CdZn3S2Te2 (P-4m2, no. 115) (-0.8% biaxial strain in the (001) plane) was studied in DFT-PBE, where its cell volume per atom equals 25.8 Å3/atom.

Ga7AlP3As5 (Cm) (+0.8% biaxial strain in the (001) plane) was studied in PET-OMAD-S+D3(BJ) (machine-learned potential), where its cell volume per atom equals 21.3 Å3/atom.

BiMnTe3 (C2/m, no. 12) was studied in optB88-vdW, where its cell volume per atom equals 31.0 Å3/atom.

In experiments on Ru (P63/mmc), the volume is 13.55 Å³/atom (diffraction). hcp Ru (P63/mmc) was studied in DFT-PBE, where its cell volume per atom equals 13.8 Å3/atom.

Within DFT-PBEsol, cubic perovskite SrTaO3 (Pm-3m) is found to have a cell volume per atom of 13.0 Å3/atom.

Within DFT-PBEsol, Ti4WCN4 (P3m1, no. 156) is found to have a cell volume per atom of 9.8 Å3/atom.

When WN (P-6m2) is measured, the volume is 10.23 Å³/atom (diffraction). tungsten mononitride (WN) (P63mc, no. 186) was studied in DFT-PBEsol, where its cell volume per atom equals 11.6 Å3/atom.

Within EAM (force field), W3Ag (P2/m, no. 10) (-0.5% biaxial strain in the (001) plane) is found to have a cell volume per atom of 16.6 Å3/atom.

HfZr2SnO8 (Amm2, no. 38) was studied in DFT-PBE, where its cell volume per atom equals 11.6 Å3/atom.

V2Nb3Ta2C7 (R3m) (-3% uniaxial strain along [0001]) was studied in DFT-r2SCAN, where its cell volume per atom equals 10.4 Å3/atom.

GaBNP (P3m1, no. 156) was studied in DFT-PBEsol, where its cell volume per atom equals 11.7 Å3/atom.

NbWMo2Se8 (Imm2) was studied in optB88-vdW, where its cell volume per atom equals 21.7 Å3/atom.

Within CHGNet 0.3.0+D3(BJ) (machine-learned potential), Pb3Zr2TiO9 (Cm, no. 8) is found to have a cell volume per atom of 14.1 Å3/atom.

rhombohedral sodium hexafluoroarsenate (R-3, no. 148) was studied in DFT-PBEsol (remark: doubtful), where its cell volume per atom equals 14.3 Å3/atom.

As measured, ZnS (P63mc) has a volume of 19.81 Å³/atom (diffraction). Within r²SCAN+D3(BJ), hexagonal zinc sulfide is found to have a cell volume per atom of 19.2 Å3/atom.

When CaFCl (P4/nmm) at ambient pressure is measured, the volume is 17.23 Å³/atom (diffraction). Within PET-OMat-S+D3(BJ) (machine-learned potential), rorisite (CaFCl) (P4/nmm) (at 5 GPa) is found to have a cell volume per atom of 15.8 Å3/atom.

Ga5AlN6 (P31m, no. 157) (-0.75% biaxial strain in the (0001) plane) was studied in GFN1-xTB (tight binding), where its cell volume per atom equals 12.7 Å3/atom.

MoNbSe4 (P-6m2, no. 187) (-1.6% biaxial strain in the (0001) plane) was studied in GFN1-xTB (tight binding), where its cell volume per atom equals 18.3 Å3/atom.

In the lab, Pd (Fm-3m) at ambient pressure shows a volume of 14.75 Å³/atom (diffraction). Pd (Fm-3m) (at 5 GPa) was studied in EAM (force field), where its cell volume per atom equals 14.4 Å3/atom.

Within DFT-PBE, Zn6SSe3Te2 (P3m1, no. 156) is found to have a cell volume per atom of 24.9 Å3/atom.

Within DFT-PBE, CaLa2SnO6 (P21/c) is found to have a cell volume per atom of 14.9 Å3/atom.

YScAl2N4 (Pmm2) (Pmm2 order with 46% unlike pairs) was studied in PW91, where its cell volume per atom equals 10.9 Å3/atom.

Nb5C6 (P63/mcm, no. 193) was studied in DFT-PBEsol, where its cell volume per atom equals 11.7 Å3/atom.

Measurements on PbF2 (Pnma) find a volume of 16.01 Å³/atom (diffraction). Within PET-OMat-S (machine-learned potential), α-lead fluoride (Pnma, no. 62) is found to have a cell volume per atom of 16.9 Å3/atom.

TiCoCuAl (P4mm) was studied in DFT-PBE, where its cell volume per atom equals 13.1 Å3/atom.

Pt2AuSn (Fm-3m) was studied in SevenNet-l3i5 (machine-learned potential), where its cell volume per atom equals 17.7 Å3/atom.

RhCo11 (Pmm2, no. 25) (+4.5% biaxial strain in the (100) plane) was studied in MACE-MPA-0 (machine-learned potential), where its cell volume per atom equals 12.0 Å3/atom.

In experiments on Ba2YBiO6 (Fm-3m) at ambient pressure, the volume is 15.73 Å³/atom (diffraction). cubic double perovskite Ba2YBiO6 (at 2.5 GPa) was studied in DFT-PBEsol, where its cell volume per atom equals 15.4 Å3/atom.

Within PET-OMAD-S (machine-learned potential), Si7C3Ge4 (Imm2, no. 44) is found to have a cell volume per atom of 15.8 Å3/atom.

InAuS3 (Cc, no. 9) (+0.75% biaxial strain in the (001) plane) was studied in PET-OMAD-S (machine-learned potential), where its cell volume per atom equals 23.7 Å3/atom.

W3Al5 (P4/mmm) was studied in DFT-PBE, where its cell volume per atom equals 15.4 Å3/atom.

Within GFN1-xTB (tight binding), SnGe (F-43m, no. 216) (at 6 GPa) is found to have a cell volume per atom of 26.2 Å3/atom.